First-principles data

hexagonal lanthanum chloride by DFT-HSE06 -> theoretical band gap 5.76 eV [lab value: band gap = 7.0 eV]
Zr3MgTe6 (R-3) by DFT-HSE06 -> theoretical band gap 0.00 eV
ReHfSr2O6 (Pmc21) by DFT-r2SCAN -> theoretical band gap 1.44 eV
YKFr2Cl6 (P-3m1) by r2SCAN0 -> theoretical band gap 7.21 eV
HfNa2Se3 (C2/m) by DFT-HSE06 -> theoretical band gap 2.44 eV
NiLiB (P6222) by DFT-PBE -> theoretical band gap 0.00 eV
MoHg3O4 (C2/m) by r2SCAN+D4 -> theoretical band gap 1.45 eV
Ni2Gd3 (Pnma) by DFT-PBE -> theoretical band gap 0.00 eV
Re2O5F (P4/mmm) by DFT-PBE -> theoretical band gap 0.00 eV
Ir2SbS3 (P21) by r2SCAN+rVV10 -> theoretical band gap 0.00 eV
Sn5S2I6 (C2/m) by an optimally tuned hybrid with spin-orbit coupling -> theoretical band gap 2.05 eV
Sn2RbIF4 (Amm2) by DFT-HSE06 -> theoretical band gap 3.58 eV
Cu6NaRbS4 (Cm) by DD-r2SCANH with spin-orbit coupling -> theoretical band gap 1.38 eV
LiBaNbO4 (I-4) by DFT-HSE06 -> theoretical band gap 6.48 eV
Pd30Sc2Ca8Ge5 (R-3m) by DFT-r2SCAN -> theoretical band gap 0.00 eV
Ta2RhIrSn2 (F-43m) by DFT-r2SCAN -> theoretical band gap 1.21 eV
ReBiLaO5 (C2/m), spin-restricted by DFT-r2SCAN -> theoretical band gap 0.79 eV
BiSrCs (P4/nmm), start: r²SCAN by GW (G0W0 from r2SCAN) -> theoretical band gap 1.85 eV
SbSI (Pnma) by HSE06+D3 -> theoretical band gap 2.19 eV [lab value: optical gap = 1.95 eV (paraelectric, 300 K, optical absorption edge)]
2H-SnS2 (P-3m1) by DFT-HSE06 -> theoretical band gap 2.32 eV [lab value: band gap = 2.2 eV (CdI2 type, berndtite)]
BeZn2MgTe4 (Pc) by DFT-HSE06 -> theoretical band gap 2.83 eV
NaCaBi (P4/nmm) by DFT-HSE06 -> theoretical band gap 0.73 eV
BeCaH4 (I41/amd) by DFT-HSE06 -> theoretical band gap 4.99 eV
Cd2CaSb2 (P-3m1) by DFT-HSE06 -> theoretical band gap 0.73 eV